AcN in P63mc | DFT (LDA) | cell volume per atom: 24 Å³/atom
PbSc2B2O7 in R32, -2% uniaxial strain along [0001] | DFT (PBEsol) | theoretical lowest direct bandgap: 4.257 eV
ordered BiGa0.5Al0.5O3 in P-6m2 | DFT (PBEsol) | formation enthalpy: -1.8 eV per atom
ordered Al1.5Ga0.5O3 in Cm, ε_biax = -4.5% in the (010) plane | PET-MAD-S 1.6 (machine-learned potential) (remark: without LO-TO splitting) | maximum zone-center phonon frequency (no LO-TO splitting): 903 cm^-1
SrI2 in Pnma, +1.5% [100] uniaxial strain, lateral dimensions fixed | DFT (PBE) | ΔE vs. the undeformed cell: 0.543 meV per atom | applied uniaxial stress (σ > 0 for tension): 0.285 GPa
w-BN | GW (G₀W₀@PBE) | theoretical band gap Eg: 6.7 eV [experimental value: BN (phase not stated): band gap = 6.4 eV (300 K, indirect)]
Al4P3As in Amm2, -2.4% biaxial strain in the (001) plane | PW91 | cell volume per atom: 21 Å³/atom
YAg4In in F-43m | DFT (LDA) | cell volume per atom: 19 Å³/atom
LaCu3Pt2 in P6/mmm, +0.8% strain applied along the [1-100] axis | DFT (PBEsol) | cell volume per atom: 16 Å³/atom
monoclinic AlNbO4, +0.5% strain applied along the [001] axis | DFT (PBEsol) | cell volume per atom: 12 Å³/atom
Li2FeTe2 in P-4m2, ferromagnetic order | DFT (PBE) | a-axis length: 4.399 Å | c: 6.651 Å | ρ: 4.192 g cm⁻³ | ⟨dNN⟩: 2.724 Å
LaYAl2O6 in I-42m, -1.5% uniaxial strain along [001] | DFT (r2SCAN) | theoretical lowest direct bandgap: 4.287 eV
beta-Be | DFT (PBE) (remark: doubtful) | electronic DOS in a window of about ±0.2 eV centered on the Fermi energy: 0.123 states/eV per atom
ordered Sn0.5Si1.5Ge3Pb in P31m, ε_biax = -1.6% in the (0001) plane | DFT (r2SCAN) | lowest zone-centre optic mode frequency (negative when imaginary): 43.37 cm^-1
BaAl4 in I4/mmm | BLYP | electronic DOS in a window of about ±0.2 eV centered on the Fermi energy: 0.287 states/eV per atom
ordered In0.6Ga0.4P0.6As0.4 in R3m, at 2 gigapascals | r2SCAN+D4 | theoretical band gap Eg: 0.7 eV
Ti4Co7Ge6 in Im-3m | DFT (LDA) | a-axis length: 7.488 Å | ρ: 8.224 g cm⁻³ | ⟨dNN⟩: 2.412 Å
NbMoIr6 in P-6m2, at 2.5 GPa | DFT (PBEsol) | cell volume per atom: 14 Å³/atom
CdTe | GW (G₀W₀@PBE) | theoretical band gap Eg: 1.3 eV [experimental value: band gap = 1.44 eV]
Ta2O5 in Cmmm, ε_biax = +1% in the (100) plane | PET-OMAD-S (machine-learned potential) | ΔE vs. the undeformed cell: 4.005 meV per atom | average in-plane stress (tensile positive): 4.609 GPa
LaPb2NbO6 in Amm2, ε_biax = +1.5% in the (001) plane, all other strains zero | HSE06@PBE | theoretical band gap Eg: 4.0 eV
Au5Cu3Sn8 in C2/m, ε_biax = -1.5% in the (001) plane | MACE-MPA-0 (machine-learned potential) | cell volume per atom: 22 Å³/atom
LaSb2FeO6 in R3 | hybrid DFT (HSE06) | maximum atom-resolved spin moment: 4.184 Bohr magnetons
KSrHfBiO6 in F-43m, ε_biax = +2.25% in the (001) plane | DFT (LDA) (remark: doubtful) | electron effective mass m*: 0.35 m_0